TiCo4Pt3 (I4/mmm, no. 139), P = 9 GPa
functional: DFT-PBEsol
average volume per atom: 12 Å^3/atom

Pb4CdS5 (I4, no. 79)
functional: DFT-r2SCAN
average volume per atom: 26 Å^3/atom

YAuTe2 (R-3m, no. 166)
functional: DFT-PBEsol
average volume per atom: 27 Å^3/atom

Fe2S3N (Pm)
functional: PET-OMat-S (machine-learned potential)
average volume per atom: 12 Å^3/atom

MgGaAlS3Se (Cc)
functional: DFT-HSE06
average volume per atom: 23 Å^3/atom

Ca5Mg (C2/m)
functional: r2SCAN+SOC
average volume per atom: 39 Å^3/atom

Sr2RuAlO6 (Fm-3m, no. 225)
functional: DFT-HSE06
remark: not the ground state
average volume per atom: 11 Å^3/atom

InS (P6_3/mmc, no. 194), P = 8 GPa
functional: r2SCAN+D3(BJ)
average volume per atom: 23 Å^3/atom
expt.: InS (Pnnm) at ambient pressure: volume 23.29 Å³/atom (diffraction)

LuScH2Br4 (P-6, no. 174)
functional: rev-vdW-DF2
average volume per atom: 20 Å^3/atom

alpha-Ti3Au
functional: vdW-DF-cx
average volume per atom: 16 Å^3/atom
expt.: volume 17.83 Å³/atom (diffraction)

Rh3IrAl4 (P4/mmm), -1% biaxial strain in the (110) plane
functional: DFT-PBEsol
average volume per atom: 13 Å^3/atom

Zr5GaCd2 (I4/mcm, no. 140)
functional: PET-OMat-S (machine-learned potential)
average volume per atom: 22 Å^3/atom

KScRu2O6 (P4/mmm, no. 123), P = 3 GPa
functional: DFT-r2SCAN
average volume per atom: 11 Å^3/atom

C7H5ClO2 (P21)
functional: r2SCAN+D3(BJ)
average volume per atom: 10 Å^3/atom
expt.: volume 11.10 Å³/atom (298 K, diffraction)

dimorphite (As4S3) (Pnma), at 1.5 GPa
functional: CHGNet 0.3.0+D3(BJ) (machine-learned potential)
remark: doubtful: it relaxed to a cell whose proportions differ from the given one's by over 8%
average volume per atom: 20 Å^3/atom
expt.: As4S3 (Pnma) at ambient pressure: volume 26.08 Å³/atom (diffraction)

Ti2NbGe2 (P4/mbm, no. 127)
functional: MACE-MPA-0 (machine-learned potential)
average volume per atom: 16 Å^3/atom

Th2NAsO (P3m1, no. 156)
functional: r2SCAN+rVV10
average volume per atom: 20 Å^3/atom

C6H4N2O4 (P21/c)
functional: rVV10
average volume per atom: 10 Å^3/atom
expt.: volume 10.37 Å³/atom (90 K, diffraction)

Ru7Al (Fm-3m, no. 225)
functional: GFN1-xTB (tight binding)
average volume per atom: 13 Å^3/atom

Hf4PtPd (P4/mmm, no. 123), (001) biaxial strain, ε = +1.5%
functional: MACE-MPA-0 (machine-learned potential)
average volume per atom: 20 Å^3/atom

C16H48Ge4Ga2P2 (P-1, no. 2)
functional: r2SCAN+D3(BJ)
average volume per atom: 10 Å^3/atom

Ti6PdSn (P3, no. 143)
functional: r2SCAN+D3(BJ)
average volume per atom: 17 Å^3/atom

Li3Ag2Cu (Amm2)
functional: MACE-MPA-0 (machine-learned potential)
average volume per atom: 16 Å^3/atom

Mg2RuFeO6 (R3, no. 146), R3-type order, 23% pairs of dissimilar atoms
functional: PET-OMat-S (machine-learned potential)
average volume per atom: 11 Å^3/atom